r2SCAN meta-GGA gives CaSbNO2 [I4/mcm] a harmonic average of the effective mass of holes over crystal directions of 2.574 m_0. HSE12s gives Y2SO6 [I-42m, #121] a theoretical energy gap of 7.38 eV. DFT (PBEsol) gives Mo2TaNbAs6 [Cm] (at 6 GPa) a theoretical energy gap of 0.00 eV. TPSS gives Ba2MoWO8 [I-4, #82] (remark: doubtful: it includes the strain energy of another functional's geometry) a formation enthalpy of -2.56 eV atom⁻¹. DFT-LDA gives Sn2OF2 [P4_2/nmc, #137] a me* of 0.47 m_0. r2SCAN meta-GGA predicts that BaPdSb [P63/mmc] has a mean atomic volume of 30.2 A^3/atom. r2SCAN meta-GGA gives Pb3SSe2 [P-3m1] a formation enthalpy of -0.68 eV atom⁻¹. r2SCAN meta-GGA predicts that Pb3STeSe [C2/m] (remark: doubtful) has a me* of 0.16 m_0. PET-OMat-S (machine-learned potential) gives V5Ru4Ir [P4/mmm] an arithmetic mean of the Voigt and Reuss shear moduli of 79.20 GPa, a VRH-averaged elastic modulus E of 213.5 GPa, an elastic tensor component C11 of 356.4 GPa, an elastic tensor component C12 of 147.7 GPa, an elastic tensor component C13 of 200.4 GPa and an elastic tensor component C33 of 296.2 GPa. HSEsol gives TiZr6Bi [P3, #143] (remark: doubtful: it includes the strain energy of another functional's geometry) a relative energy vs. Pm-3 ordering of 0.497 meV/atom. Experimentally, Hf0.5Zr0.5O2 (alloy, mixed orthorhombic/tetragonal) has a static permittivity of 61 (298 K, 10 nm ALD film, oxygen-deficient (0.1 s ozone dose), 1 kHz, zero bias, small-signal capacitance). DFT (PBEsol) predicts that HfZrO4 (hafnium zirconate) [P-4m2, #115] (-1.2% equibiaxial strain in (001)) has a static εr of 41.2. DFT (PBEsol) predicts that Mn2Pd4InSn [R-3m, #166] (ferromagnetic (10-10) planes stacked antiferromagnetically) has a mean atomic volume of 15.8 A^3/atom. r2SCAN meta-GGA predicts that Ba2UP2O10 [C2/m, #12] has a formation enthalpy of -3.10 eV atom⁻¹. HSE06 hybrid DFT predicts that YAl3O6 [R-3, #148] has a theoretical minimum direct band gap of 6.922 eV and a harmonic average of the effective mass of holes over crystal directions of 1.304 m_0. r2SCAN meta-GGA predicts that Al3In2N5 [Immm, #71] (using the Sc3In2N5 cell parameters) has a mean distance to the closest neighbouring atom of 2.183 Å and an average nearest-neighbor distance at the 6-coordinate Al site of 2.251 Å. GFN1-xTB (tight binding) predicts that Ge3Si2C [P3m1, #156] has a mean atomic volume of 19.8 A^3/atom. PET-OMat-S (machine-learned potential) gives RhCu3Ag2 [Amm2, #38] a lowest ω_opt(Γ) (< 0 if imaginary) of 75.40 cm^-1. r2SCAN meta-GGA gives Ti3WCu2 [P4/mmm] a mean atomic volume of 15.0 A^3/atom. Measurements on KAuCl4 (P21/c) find a volume of 27.61 Å³/atom (diffraction). PET-OMAD-S (machine-learned potential) gives KAuCl4 (potassium chloroaurate) [P2_1/c, #14] a mean atomic volume of 28.1 A^3/atom. SOGGA predicts that MgV5O12 [C2, #5] (remark: doubtful: it includes the strain energy of another functional's geometry) has a formation enthalpy of -2.39 eV atom⁻¹. r2SCAN meta-GGA predicts that Ba2SrRu3O9 [R-3m] (at 3 GPa) has a density of states within about 0.4 eV of the Fermi energy of 0.580 states/eV per atom. r2SCAN meta-GGA gives CsNpAgS3 [Cmcm, #63] (+3.6% equibiaxial strain in (001)) a largest local spin magnetic moment μ_spin of 3.186 Bohr magnetons. vdW-DF2 predicts that W3S2 [I4/mmm] has a formation enthalpy of -0.02 eV atom⁻¹. DFT (PBEsol) gives HfPdBi [P-62m, #189] a formation enthalpy of -0.23 eV atom⁻¹. Experimentally, AgCNS (C2/c) has a band gap of 3.4 eV (powder, nanostructure, diffuse reflectance). HSE06 hybrid DFT gives orthorhombic AgCNS [Pnnm, #58] a theoretical energy gap of 3.59 eV. TASK predicts that MgCd4Te5 [R3m, #160] has a me* of 0.15 m_0. LAK predicts that RhCo3Ag3Cu [P-4m2] (remark: doubtful: it includes the strain energy of another functional's geometry) has a formation enthalpy of 0.41 eV atom⁻¹. BEEF-vdW predicts that MgLa2Co2 [Cmmm] (+2.4% uniaxial strain along [001], other dimensions held) has a net magnetization of 0.30 Bohr magnetons per atom. PET-MAD-S 1.6 (machine-learned potential) gives Sc2Sn [P4/nmm, #129] an arithmetic mean of the Voigt and Reuss shear moduli of 43.01 GPa, a VRH-averaged elastic modulus E of 106.5 GPa, an elastic tensor component C11 of 104.8 GPa, an elastic tensor component C12 of 52.61 GPa, an elastic tensor component C13 of 36.50 GPa and an elastic tensor component C33 of 151.9 GPa. evGW0@PBEsol predicts that SnSiN2 [Ima2, #46] (external pressure of 5 GPa) has a theoretical energy gap of 0.95 eV. HSE06 hybrid DFT predicts that Sr2PtCoSi2 [P-4m2, #115] (+0.8% equibiaxial strain in (001)) has a theoretical energy gap of 0.00 eV. HSE06+D3(BJ) predicts that TaNbTe [P4mm, #99] has a formation enthalpy of -0.36 eV atom⁻¹.